{"compound": "(100) Na3HF2 surface", "space_group": "C2/m", "system": "5.0 Å slab", "method": "DFT (PBEsol)", "electron affinity [eV]": 1.05}
{"compound": "(001) cotunnite HfO2 surface", "system": "13.0 Å slab", "method": "DFT (r2SCAN)", "electron affinity [eV]": 3.85, "experiment": "HfO2 (phase not stated): electron affinity = 2.5 eV"}
{"compound": "(010) Ge4Si3C surface", "space_group": "Cm", "system": "9.4 Å slab", "method": "DFT (PBEsol)", "electron affinity [eV]": 4.63}
{"compound": "corundum-type Ti2O3", "space_group": "R-3c", "system": "(10-11) surface, 4.2 Å film", "method": "BLYP", "electron affinity [eV]": 2.83}
{"compound": "(010) ordered LiTa0.5Nb0.5O3 surface", "space_group": "Amm2", "system": "6.6 Å slab", "method": "DFT (PBE)", "electron affinity [eV]": 3.85}
{"compound": "(010) yellow-phase CsPbI3 surface", "system": "7.1 Å slab", "method": "DFT (PBEsol)", "electron affinity [eV]": 3.41}
{"compound": "InAs", "system": "(110) film, about 9 Å thick, with Sb for the outermost As", "method": "PBE0@PBE", "electron affinity [eV]": 3.26}
{"compound": "(010) ordered Mg0.25Cd0.5Hg0.25Se surface", "space_group": "Cm", "system": "10.7 Å slab", "method": "AM05", "electron affinity [eV]": 4.32}
{"compound": "Sb2SSeTe", "space_group": "R3m", "system": "nanosheet, number of layers: 2", "method": "PBE+D3(BJ)", "remark": "doubtful", "electron affinity [eV]": 4.03}
{"compound": "InGaAlP3", "space_group": "P3m1", "system": "(11-20) surface, 4.0 Å film", "method": "DFT (PBE)", "electron affinity [eV]": 3.68}
{"compound": "InTaS2Se2", "space_group": "Pm", "system": "nanosheet, number of layers: 3", "method": "hybrid DFT (HSE06)", "remark": "doubtful", "electron affinity [eV]": 5.54}
{"compound": "B-Ta2O5", "space_group": "C2/c", "system": "(001) surface, 13.4 Å film", "method": "HSEsol", "electron affinity [eV]": 5.36, "experiment": "Ta2O5 (phase not stated): electron affinity = 3.3 eV"}
{"compound": "(11-20) ordered PbS0.5Se0.5 surface", "space_group": "R-3m", "system": "8.5 Å slab", "method": "HSE06@PBE", "electron affinity [eV]": 3.29}
{"compound": "(100) Si3Ge2Sn surface", "space_group": "Imm2", "system": "H-passivated thin film, t = 4.1 Å", "method": "DFT (PBE)", "electron affinity [eV]": 3.32}
{"compound": "(100) TiO2-B surface", "system": "5.9 Å slab", "method": "DFT (PBE)", "electron affinity [eV]": 4.54, "experiment": "TiO2 (rutile, P42/mnm): electron affinity = 4 eV (single crystal, vacuum-reduced n-type, derived using Au work function 4.9 eV, Au Schottky barrier height)"}
{"compound": "(001) HT-clinoenstatite MgSiO3 surface", "system": "4.9 Å slab", "method": "DFT (LDA)", "electron affinity [eV]": 2.75}
{"compound": "(11-20) SiC surface", "space_group": "P-6m2", "system": "9.3 Å slab", "method": "DFT (PBEsol)", "electron affinity [eV]": 4.37, "experiment": "SiC (4H, P63mc): electron affinity = 3.17 eV"}
{"compound": "SnSSe", "system": "nanosheet", "method": "DFT (PBEsol)", "electron affinity [eV]": 5.32}
{"compound": "(010) monoclinic Cu2GeS3 surface", "system": "11.3 Å slab", "method": "DFT (PBE)", "electron affinity [eV]": 4.67}
{"compound": "(100) Ga2AlAs3 surface", "space_group": "Imm2", "system": "8.1 Å slab", "method": "HSE06@PBE", "electron affinity [eV]": 3.72}
{"compound": "(101) TlSe-type TlInTe2 surface", "space_group": "I4/mcm", "system": "8.1 Å slab", "method": "DFT (PBE)", "electron affinity [eV]": 3.87}
{"compound": "α-GeTe", "space_group": "R3m", "system": "(11-20) surface, 4.2 Å film", "method": "DFT (r2SCAN)", "electron affinity [eV]": 4.10, "experiment": "GeTe (R3m): electron affinity = 4.2 eV (2e+20 carriers per cm³, from Al-Al2O3-GeTe junction, tunnelling)"}
{"compound": "(010) ordered Sn0.5Si0.5O2 surface", "space_group": "Cmmm", "system": "6.4 Å slab", "method": "DFT (PBE)", "electron affinity [eV]": 5.65}
{"compound": "Si5C3", "system": "sheet", "method": "DFT (LDA)", "electron affinity [eV]": 3.66}
{"compound": "(10-10) hexagonal diamond Si surface", "space_group": "P6_3/mmc", "system": "H-passivated thin film, t = 13.3 Å", "method": "revTPSS", "electron affinity [eV]": 3.92}
{"compound": "epsilon-InSe", "space_group": "P-6m2", "system": "nanosheet, number of layers: 1", "method": "HSE06@PBE", "electron affinity [eV]": 4.12, "experiment": "InSe (layered, R3m): electron affinity = 4.45 eV (few layers)"}
{"compound": "(010) Cd2HgSTe2 surface", "space_group": "Imm2", "system": "4.5 Å slab", "method": "SCAN", "electron affinity [eV]": 3.78}
{"compound": "(11-20) ordered Sn0.25Si0.75C surface", "space_group": "P3m1", "system": "8.0 Å slab", "method": "DFT (PBEsol)", "electron affinity [eV]": 4.73}
{"compound": "(100) ordered Ge0.5Si0.5O2 surface", "space_group": "Pmn2_1", "system": "8.3 Å slab", "method": "PBE+D3", "electron affinity [eV]": 5.67}
{"compound": "(110) cubic InN surface", "system": "16.1 Å slab", "method": "PBE+rVV10L", "electron affinity [eV]": 4.92, "experiment": "InN (P63mc): electron affinity = 5.8 eV (approximate)"}
{"compound": "(100) ordered Sn0.5Ge0.5O2 surface", "space_group": "Cmmm", "system": "13.1 Å slab", "method": "PBE0@PBE", "electron affinity [eV]": 6.84}
{"compound": "(100) ordered In0.5Ga0.5Se0.5Te0.5 surface", "space_group": "C2", "system": "4.2 Å slab", "method": "DFT (LDA)", "electron affinity [eV]": 4.22}